As measured, unstrained LiNbO3 (R3c) has a density of 4.64 g/cm³ (298 K).
Task: estimate the PBEsol result for LiNbO3 (P21/c) (+3% uniaxial strain along [010]).
Answer: lattice parameter a 6.085 Å, cell parameter along the b axis 8.433 Å, length of lattice vector c 9.353 Å, crystal density 4.092 g cm⁻³, average nearest-neighbor distance 1.907 Å and min. Li–1NN distance 1.907 Å

Q: What does PBE give for SnNiLaH2 (P6_3/mmc) (-3% uniaxial strain parallel to [0001])?
A: The lattice parameter a is 4.472 Å, the length of lattice vector c is 8.469 Å, the crystal density is 7.207 g cm⁻³, the average nearest-neighbor distance is 2.001 Å, the min. H–1NN distance is 1.596 Å and the maximum first-shell bond length around hydrogen is 1.596 Å.

When unstrained MoTe2 (2H, P63/mmc) is measured, a = 3.519, c = 13.964 Å (slightly Te-deficient, MoTe2-x with x 0.01-0.1). When unstrained MoTe2 (P63/mmc) is measured, the density is 7.7 g/cm³.
Q: What does rVV10 give for 2H-MoTe2 (P63/mmc) (+1.2% uniaxial strain along [1-100])?
A: The lattice parameter a is 3.628 Å, the length of lattice vector c is 14.19 Å, the crystal density is 7.264 g cm⁻³, the average nearest-neighbor distance is 2.765 Å, the min. Mo–1NN distance is 2.765 Å and the maximum first-shell bond length around molybdenum is 2.775 Å.

Task: estimate the PBE+D3(BJ) result for ordered In0.25Ga0.75Se0.625S0.375 (P3m1) (at p = 0.5 GPa).
Answer: lattice parameter a 3.762 Å, length of lattice vector c 31.58 Å, crystal density 4.887 g cm⁻³, average nearest-neighbor distance 2.471 Å, min. In–1NN distance 2.504 Å and maximum first-shell bond length around indium 2.610 Å

Q: What does PBE give for CoFeLi2P2 (P-4m2)?
A: The lattice parameter a is 3.673 Å, the length of lattice vector c is 5.836 Å, the crystal density is 4.019 g cm⁻³, the average nearest-neighbor distance is 2.340 Å, the min. Li–1NN distance is 2.596 Å and the maximum first-shell bond length around lithium is 2.721 Å.

Task: estimate the PBEsol result for Ga2AlBN4 (Cm) (at p = 5 GPa).
Answer: lattice parameter a 10.97 Å, cell parameter along the b axis 2.995 Å, length of lattice vector c 5.190 Å, crystal density 5.107 g cm⁻³, average nearest-neighbor distance 1.731 Å and avg. NN distance at the Al site (4 neighbors) 1.853 Å

Task: estimate the LDA result for Ni3CoGeSi3 (Pm) (biaxial ε∥ = -1.2%, (001) plane).
Answer: lattice parameter a 5.114 Å, cell parameter along the b axis 3.186 Å, length of lattice vector c 5.718 Å, crystal density 6.986 g cm⁻³, average nearest-neighbor distance 2.247 Å and min. Si–1NN distance 2.225 Å

Task: estimate the PBEsol result for WMo (Cmmm).
Answer: lattice parameter a 3.139 Å, cell parameter along the b axis 4.445 Å, length of lattice vector c 4.447 Å, crystal density 14.97 g cm⁻³, average nearest-neighbor distance 2.721 Å and min. Mo–1NN distance 2.721 Å

Task: estimate the PBE result for MoTiCN (P3m1).
Answer: lattice parameter a 2.935 Å, length of lattice vector c 11.05 Å, crystal density 6.841 g cm⁻³, average nearest-neighbor distance 2.161 Å, min. Ti–1NN distance 2.126 Å and maximum first-shell bond length around titanium 2.232 Å

Measurements on CoLiO2 (R-3m) find a = 2.818, c = 14.066 Å (diffraction) and a density of 5.1 g/cm³ (layered, theoretical density).
Q: What does PBEsol give for HT-CoLiO2?
A: The lattice parameter a is 2.816 Å, the length of lattice vector c is 13.80 Å, the crystal density is 5.145 g cm⁻³ and the average nearest-neighbor distance is 1.951 Å.

Task: estimate the PBE+U result for Ni6ScO8 (P-1).
Answer: lattice parameter a 6.520 Å, cell parameter along the b axis 6.554 Å and length of lattice vector c 6.578 Å

When WS2 (P63/mmc) is measured, a = 3.15, c = 12.27 Å (2H) and the density is 7.6 g/cm³ (hexagonal, 298 K).
Task: estimate the PBE+D3(BJ) result for WS2 (P63/mmc).
Answer: lattice parameter a 3.154 Å, length of lattice vector c 12.13 Å, crystal density 7.882 g cm⁻³, average nearest-neighbor distance 2.407 Å, min. S–1NN distance 2.407 Å and maximum first-shell bond length around sulfur 2.407 Å